* magnesium cadmium oxide Mg5CdO6 (#164): GGA-PBEsol volume 10.0 A^3/atom
* potassium sodium iridium hydride K2NaIrH6 (#225), -0.8% biaxial strain in the (110) plane: r2SCAN meta-GGA volume 12.7 A^3/atom
* HfZrMoNi (P4mm): r2SCAN meta-GGA volume 17.2 A^3/atom
* Cd4Zn3S6Se (R3m), at 3 GPa: r2SCAN+D3(BJ) volume 21.9 A^3/atom
* MgSc2GeO6 (#164): r2SCAN meta-GGA volume 11.9 A^3/atom
* wurtzite zinc telluride (#186), -2.4% biaxial strain in the (10-10) plane: GGA-PBEsol volume 27.1 A^3/atom [experiment: unstrained ZnTe (P63mc): volume = 27.59 Å³/atom (diffraction)]
* strontium palladium antimonide SrPdSb (#187), +2% uniaxial strain along [1-100]: GGA-PBEsol volume 26.3 A^3/atom
* YSeO3F (#11), -0.75% uniaxial strain along [100]: GGA-PBEsol volume 16.4 A^3/atom
* K2ScSbTe2S2 (#10): GGA-PBEsol volume 29.0 A^3/atom
* Cu2InMnSe4 (I-42m): HSE06 hybrid DFT volume 23.9 A^3/atom
* indium monophosphide (#87), at 0.5 GPa: SOGGA volume 20.5 A^3/atom [experiment: InP (F-43m) at ambient pressure: volume = 25.03 Å³/atom (diffraction)]
* YScAlN3 (P3m1), +2% uniaxial strain along [0001]: DFT-LDA volume 11.1 A^3/atom
* platinum boride Pt2B (#123): r2SCAN meta-GGA volume 13.0 A^3/atom
* KNaPbHgCl6 (R3): vdW-DF2 volume 30.7 A^3/atom
* ScAuO2 (P63/mmc): optB88-vdW volume 14.0 A^3/atom
* TaTi5C3 (P31m): HSE06 hybrid DFT volume 13.1 A^3/atom
* Pt-Ag-Zn compound PtAgZn2 (#225): AM05 volume 14.4 A^3/atom
* Sc2NiZn (Fm-3m): BLYP volume 17.9 A^3/atom
* HfIrCu (Cmcm), +1.6% biaxial strain in the (010) plane: vdW-DF3-opt1 volume 16.1 A^3/atom
* K6OTe2 (#225): MACE-MPA-0 (machine-learned potential) volume 36.3 A^3/atom
* W-Mo-Ru-Ni compound WMoRuNi (#2): r2SCAN+rVV10 volume 13.7 A^3/atom
* GaAl2PAs2 (I-4m2), +3.6% biaxial strain in the (001) plane: r2SCAN meta-GGA volume 22.8 A^3/atom
* Rb2SeO2F4 (#139): MS-PBEl volume 19.5 A^3/atom
* ordered Zn0.8Cd0.2S0.6Se0.4 (#107): GGA-PBEsol volume 18.9 A^3/atom